DFT results

When tantalum at the molybdenum position (TaMo) (site 3 of 3) in orthorhombic Mo₃WSe₄Te₄ (No. 25) (1 of 6 replaced) is calculated with r2SCAN+rVV10, the energy of substitution is -0.19 eV. We ran HISS on In substituting for Si in Ba3Ga2Si2 (C2/m) (1 in 10) and found that its electronic density of states near the Fermi level (within about 0.4 eV) is 0.305 states/eV per atom. We ran MACE-MPA-0 (machine-learned potential) on the (0001) surface of NpPd3 (P63/mmc) (7.1 Å film) and found that its surface formation energy is 1.11 J m⁻². When MgScPt (P31m) is calculated with HISS, the electronic density of states near the Fermi level (within about 0.4 eV) is 0.517 states/eV per atom. When MgMnF4 (C2/c) is calculated with PBEsol, the minimum optical phonon frequency ω_min at the Γ point (imaginary modes negative) is 117.3 cm^-1. We ran BLYP on antimony at the zirconium position (SbZr) in scheelite-type zirconium orthosilicate (1 of 4 replaced) and found that its calculated maximum gap around the Fermi energy is 2.378 eV and its calculated energy gap between occupied and unoccupied states is 0.000 eV. Measurements on undoped ZrSiO4 (I41/amd) find a band gap of 7.1 eV (estimate from synchrotron-excited luminescence spectra). We ran LDA on Sn substituting for In (next to 2 As and 2 P) in In2Ga4P3As3 (P1) (1 in 4) (remark: doubtful: it includes the strain energy of another functional's geometry) and found that its energy of substitution is 0.87 eV. We ran r²SCAN on neutral antisite gallium on the chromium sublattice (GaCr) (site 1 of 2) in hexagonal GaAuCr₄C₂ (No. 187) (periodic cell with 32 atoms) (remark: doubtful: the cells may be in different spin or electronic states, so their differences needn't come from the stated change) and found that its electronic density of states near the Fermi level (within about 0.4 eV) is 0.697 states/eV per atom. We ran r²SCAN on the (0001) facet of hexagonal SnAg₃ (No. 194) (film 7.1 angstroms in thickness) and found that its surface formation energy is 0.72 J m⁻². We ran r²SCAN on a neutral tellurium-site vacancy (v_Te) (site 3 of 4) in triclinic VMo₃Se₄Te₄ (No. 1) (periodic cell with 24 atoms) and found that its electronic density of states near the Fermi level (within about 0.4 eV) is 0.328 states/eV per atom, its spin polarization near the Fermi level is -14.70 %, its total spin magnetic moment of the cell is 1.475 μB and its maximum site-projected spin moment is 0.970 μB. When neutral antisite platinum on the germanium sublattice (PtGe) in tetragonal PtCuCaGe₂ (No. 119) (periodic cell with 25 atoms) is calculated with HSE06, the electronic density of states near the Fermi level (within about 0.4 eV) is 0.342 states/eV per atom. When a rubidium-on-potassium substitution in potassium iodate (KIO3) (R3c, #161) (on 1 of 6 sublattice sites) is calculated with BEEF-vdW (remark: doubtful: it includes the strain energy of another functional's geometry), the energy of substitution is -0.03 eV. When hexagonal NiY₆Si₂ (No. 189) is calculated with HSE06, the formation energy per atom is -0.47 eV per atom. When the (1 1 0) facet of orthorhombic Cu₃Au (No. 47) (film 8.6 angstroms in thickness) is calculated with r2SCAN+rVV10+SOC (remark: doubtful: it includes the strain energy of another functional's geometry), the surface formation energy is 1.62 J m⁻². We ran r²SCAN on the (100) surface of TiMoVO6 (P42nm) (4.7 Å film) and found that its workfunction is 5.00 eV. We ran r2SCAN+SOC on monoclinic Ti₂Te₃ (No. 12) and found that its electronic density of states near the Fermi level (within about 0.2 eV) is 0.722 states/eV per atom. We ran PBEsol on tetragonal FeBaSi₃ (No. 107) and found that its c33 is 159.0 GPa, its c44 is 44.74 GPa, its polycrystalline Poisson's ratio ν (Hill average) is 0.311, its longitudinal acoustic velocity (polycrystalline average) is 5.414 km s⁻¹, its aggregate shear-wave velocity VS is 2.836 km s⁻¹ and its elastic Debye temperature θD is 361.4 K. We ran PBEsol on monoclinic Ag₂La₂CaSrTe₆ (No. 6) and found that its G_Hill is 20.49 GPa, its Hill-averaged Young's modulus is 52.25 GPa, its highest Gamma-point phonon wavenumber of the calculated cell is 178.0 cm^-1, its mixing enthalpy with respect to P21/m CaLaAgTe₃ and P21/m SrLaAgTe₃ is 2.523 meV/atom, its polycrystalline Poisson's ratio ν (Hill average) is 0.275 and its longitudinal acoustic velocity (polycrystalline average) is 3.280 km s⁻¹. When fluorine at the oxygen position (FO) in LiNbO3-type nickel titanium oxide (1 of 24 replaced) is calculated with r²SCAN (remark: not the ground state), the energy of substitution is 0.32 eV. We ran PBEsol on the (1 0 0) facet of tetragonal Ir₂UGe₂ (No. 129) (film 6.2 angstroms in thickness) (remark: not the ground state) and found that its calculated bandgap energy is 0.00 eV. We ran HISS on CdSnZnO3 (P21/m) and found that its calculated maximum gap around the Fermi energy is 2.251 eV and its calculated energy gap between occupied and unoccupied states is 2.251 eV. When the (112̄0) facet of trigonal NbTa₂HfN₄ (No. 156) (film 6.0 angstroms in thickness) is calculated with r2SCAN+SOC (remark: doubtful: it includes the strain energy of another functional's geometry), the surface formation energy is 2.60 J m⁻². When the (0 1 0) facet of monoclinic Cd₂PbSeTe₂ (No. 8) (film 9.0 angstroms in thickness) is calculated with PBEsol, the ionization energy is 4.97 eV. We ran HISS on bismuth at the hafnium position (BiHf) (site 4 of 4) in trigonal TaHf₄Se₅Te₅ (No. 156) (1 of 12 replaced) and found that its electronic density of states near the Fermi level (within about 0.4 eV) is 0.195 states/eV per atom.